Task: estimate the DFT (r2SCAN) result for the (010) surface of Zn5S2Se2Te [Imm2] (8.0 Å film).
Answer: theoretical band-gap energy 2.02 eV

Task: estimate the PBEsol+D3 result for the (110) surface of 3C-SiC [F-43m] (9.2 Å film, hydrogen-capped).
Answer: theoretical band-gap energy 1.89 eV
Measurements on bulk SiC (beta, F-43m) find a band gap of 2.4 eV.

Task: estimate the DFT-LDA result for Te5Se [C2] (remark: doubtful: the gap is so narrow that the bands may be crossed or inverted).
Answer: theoretical band-gap energy 0.08 eV

Q: What does HSE06@PBE give for a (100) slab of KMgSb [P4/nmm, No. 129] (4.8 Å film)?
A: The theoretical band-gap energy is 1.61 eV.

Q: What does GFN1-xTB (tight binding) give for ZrMoS4 [Cm] (remark: doubtful: it relaxed to a cell whose proportions differ from the given one's by over 8%)?
A: The theoretical band-gap energy is 0.43 eV.

Task: estimate the MS2 result for CaCu2Pt3 [Cmmm, No. 65].
Answer: theoretical band-gap energy 0.00 eV

Task: estimate the DFT (PBEsol) result for a (001) slab of rock-salt zirconium mononitride (20.4 Å film).
Answer: theoretical band-gap energy 0.00 eV
In experiments on bulk ZrN (Fm-3m), the band gap is 0 eV (a metal, no gap).

Q: What does DFT (r2SCAN) give for a (100) slab of aluminium tantalate [C2/m, No. 12] (11.6 Å film)?
A: The theoretical band-gap energy is 4.44 eV.

Q: What does SCAN give for a (001) slab of epsilon-iron monosilicide [P2_13, No. 198] (6.6 Å film) (remark: doubtful)?
A: The theoretical band-gap energy is 0.00 eV.
Experimentally, bulk FeSi (B20 cubic chiral, P213) has a band gap of 0.06 eV (single crystal, electrical resistivity).

Task: estimate the HSE06@PBE result for B3 magnesium selenide.
Answer: theoretical band-gap energy 3.56 eV
In experiments on MgSe (F-43m), the band gap is 4.0 eV (zincblende).

Q: What does DFT (PBE) give for GaVS4 [Cmcm]?
A: The theoretical band-gap energy is 0.42 eV.

Task: estimate the HSE06@PBE result for CdMgSSe [Pmm2].
Answer: theoretical band-gap energy 2.40 eV

Q: What does DFT (PBEsol) give for a (110)-oriented film of LaAu2 (about 8 Å thick, with Pd for the outermost Au)?
A: The theoretical band-gap energy is 0.00 eV.

Q: What does revTPSS give for a (0001) slab of β-germanium(IV) nitride [P6_3/m, No. 176] (7.8 Å film)?
A: The theoretical band-gap energy is 0.76 eV.

Task: estimate the BLYP result for Ta2NbSi6 [C222].
Answer: theoretical band-gap energy 0.00 eV

Task: estimate the PW91 result for an ultrathin sheet of ordered Hf0.5Zr0.5S2 [P2/m, No. 10] (2 layers).
Answer: theoretical band-gap energy 1.01 eV